Simulation summary

compound, space group, system, theory, atomic volume [Å³ per atom], experimental value
CaYb, "Pmmn, No. 59", -2.25% uniaxial strain along [100], PBEsol, 38.5, -
ordered W₀.₅Mo₀.₅Al₅, "P312, No. 149", -, PBE, 15.5, -
W₂MoSi₆, "C222, No. 21", +1.6% uniaxial strain along [100], PBE, 13.8, -
indium metal (In), "P6/mmm, No. 191", -, LDA, 25.5, In (I4/mmm): volume = 26.14 Å³/atom (diffraction)
copper(I) gallium oxide (CuGaO₂), "P3m1, No. 156", -, SevenNet-0 (machine-learned potential), 12.3, CuGaO2 (R-3m): volume = 11.32 Å³/atom (diffraction)
Na3As-type trisodium phosphide, -, -, RPBE, 24.7, "volume = 23.32 Å³/atom (165 K, diffraction)"
cobalt monosilicide (CoSi), "P6₃/mmc, No. 194", -, GFN1-xTB (tight binding), 15.7, -
ordered WS₁.₇₅Se₀.₂₅, "P3m1, No. 156", -, PBE+D3(BJ), 17.7, -
CuAl₃, "Pm3̄m, No. 221", -, PBE+D3(BJ), 14.5, -
niobium(IV) selenide (NbSe₂), "P6₃/mmc, No. 194", at 3 GPa, r2SCAN+rVV10, 20.8, NbSe2 (P63/mmc) at ambient pressure: volume = 21.44 Å³/atom (diffraction)
Ni₇Al₂Ge₂, "P6̄m2, No. 187", -, MACE-MPA-0 (machine-learned potential), 12.5, -
BeSnCTe, "R3m, No. 160", -, rev-vdW-DF2, 18.1, -
chalcopyrite LiGaTe2, I-42d, -, r²SCAN, 30.1, -
ordered GaSe₀.₂₅S₀.₇₅, "P3m1, No. 156", -, PET-MAD-S 1.6+D3(BJ) (machine-learned potential), 22.1, -
bcc Fe, Im-3m, -, RPBE, 11.8, "volume = 11.64 Å³/atom (10 K, diffraction)"
AgNbS₃, "R3, No. 146", R3 order with 50% unlike pairs, MACE-MPA-0 (machine-learned potential), 21.0, -
PbSrHf₂O₆, "Amm2, No. 38", -, r²SCAN, 14.2, -
MnP-type nickel monosilicide, -, +1.2% biaxial strain in the (100) plane, PBE, 12.4, unstrained NiSi (Pnma): volume = 12.09 Å³/atom (diffraction)
Hg5Zn3SSe7, R3m, -, vdW-DF-cx, 27.1, -
diamond (carbon), -, -0.5% biaxial strain in the (001) plane, LCBOP (force field), 5.6, "unstrained C (Fd-3m): volume = 5.67 Å³/atom (313 K, diffraction)"
Ag2CuAl, P3m1, +0.8% uniaxial strain along [11-20], EAM (force field), 15.9, -
ordered Zr₀.₅Ti₀.₅Si, "Pmmn, No. 59", -, PET-OMAD-S (machine-learned potential), 16.2, -
CaBaSn2O6, P4/mmm, -, rigid-ion Morse (force field), 13.5, -
HfTiN, "Cmmm, No. 65", -1% biaxial strain in the (010) plane, PET-OMat-S (machine-learned potential), 13.8, -
Li4C2PN3, Amm2, +1.2% uniaxial strain along [001], PBEsol, 14.4, -
MgGeN2, R3m, +2% biaxial strain in the (0001) plane, LAK, 12.5, -
ordered Sn₀.₃Ge₀.₁Si₀.₆, "R3m, No. 160", -, PBEsol, 24.3, -
Ni₂AuSn, "P4/mmm, No. 123", -, PBE, 15.0, -
TiV₄Si₃, "I4/mcm, No. 140", +1.2% biaxial strain in the (001) plane, LDA, 12.9, -
Ca3SiSe, P3m1, -, r²SCAN, 28.8, -
simple cubic elemental tin, -, -, PBEsol, 27.9, Sn (I41/amd): volume = 27.05 Å³/atom (diffraction)
silicon dioxide (SiO₂), "I4₁/amd, No. 141", -, MACE-MPA-0 (machine-learned potential), 8.9, SiO2 (P3221): volume = 12.56 Å³/atom (diffraction)